compound	symmetry	method	bulk modulus [GPa]	measured
Mn3Co20B6	Fm-3m	DFT-r2SCAN	204	-
InSiO3	P-31m	DFT-r2SCAN	133	-
Ca3Pd4Ge4	Immm	DFT-r2SCAN	95	-
arsenopyrite-type FeAsTe	-	r2SCAN+rVV10	123	-
ZrW7	Im-3m	DFT-r2SCAN	281	-
MnSc2Se4	Fd-3m	DFT-r2SCAN	64	-
Sc2Sn5	Pmmn	DFT-r2SCAN	67	-
olivine-type Mg2SiS4	-	r2SCAN+rVV10	62	-
alpha-magnesium orthogermanate	-	r2SCAN+U	123	bulk modulus 124.6 GPa (powder, synchrotron XRD in a diamond-anvil cell)
hafnium silicon selenide	P4/nmm	DFT-r2SCAN	51	-
HfNb3C4	Pm-3m	DFT-r2SCAN	295	-
Ag2HgGeTeSe3	P1	r2SCAN+rVV10	37	-